Computed values

Crystal & Space group & System & Functional & V/N [Å³/atom] & observed \\
\hline
Mg(OH)$_2$·H$_2$O & Cc & - & DFT (r2SCAN) & 7 & - \\
ordered Rb$_{0.4}$Na$_{0.6}$N$_3$ & C2/m & - & DFT (r2SCAN) & 17 & - \\
Cu2MgI4 & P-3m1 & - & r2SCAN+rVV10 & 30 & - \\
CsGaGeO4 & P63 & - & r2SCAN+rVV10 & 17 & - \\
CsAgF$_4$ (cesium tetrafluoroargentate(III)) & I4/mcm & - & r2SCANh & 21 & - \\
Li$_2$SiO$_3$ (lithium metasilicate) & Cmc2$_1$ & - & hybrid DFT (HSE06) & 10 & volume = 9.83 Å³/atom (298 K, diffraction) \\
K$_2$B$_6$H$_6$ (potassium hexahydro-closo-hexaborate) & Fm-3m & - & DFT (r2SCAN) & 12 & volume = 12.33 Å³/atom (diffraction) \\
Hf$_3$Nb$_6$Se & Cmcm & - & DFT (r2SCAN) & 19 & - \\
Lu$_3$O$_4$F & Cmc2$_1$ & - & DFT (r2SCAN) & 14 & - \\
K$_2$HfO$_3$ & P6$_3$/mcm & - & DFT (r2SCAN) & 16 & - \\
LuAgSe$_2$ & I4$_1$/amd & - & r2SCAN+rVV10 & 23 & - \\
Cs$_2$Os$_2$Mo$_6$O$_{27}$ & P-3 & - & r2SCAN+U & 20 & - \\
Be$_2$MnI$_6$ & Ibam & - & r2SCAN+U+rVV10 & 36 & - \\
Hg$_3$F$_2$ & Pa-3 & - & r2SCAN+D4 & 23 & - \\
CsAgCd2Te3 & Ama2 & - & r2SCAN+rVV10 & 36 & - \\
Li2FeCrO4 & P2/c & - & DFT (PBE) & 9 & - \\
CoAlSi & P4/nmm & - & DFT (r2SCAN) & 13 & - \\
KMo$_4$S$_8$ & P-6m2 & - & DFT (r2SCAN) & 23 & - \\
α-aluminium oxide & - & no spin & DFT (r2SCAN) & 8 & Al2O3 (R-3c): volume = 8.50 Å³/atom (diffraction) \\
HfSnO4 & Cmmm & - & hybrid DFT (HSE06) & 12 & - \\
KCrTe$_2$ & Fd-3m & - & DFT (r2SCAN) & 29 & - \\
HfIrBe & Pnma & - & DFT (PBE) & 15 & - \\
PdRe$_2$O$_8$ & C2/m & - & r2SCAN+rVV10 & 15 & - \\
Th$_2$GeH$_3$ & P-3m1 & - & DFT (r2SCAN) & 16 & - \\
Hf$_5$Au$_3$B & P6$_3$/mcm & - & r2SCAN+rVV10 & 18 & - \\
Si2O(BO3)2 & Cc & - & DFT (r2SCAN) & 12 & - \\
RbBe$_2$CN$_3$ & Pmma & - & r2SCAN+rVV10 & 14 & - \\
Cs$_4$CoO$_2$I & C2/c & - & DFT (r2SCAN) & 33 & - \\
RbNa2Au3Bi2 & R-3m & - & HSEsol & 27 & - \\
LiInO2 & I41/amd & - & DFT (r2SCAN) & 11 & - \\
zinc-blende ZnSe & F-43m & - & DFT (r2SCAN) & 23 & volume = 22.76 Å³/atom (diffraction) \\
Cs2AgAuBr6 & I4/mmm & - & rev-vdW-DF2 & 33 & - \\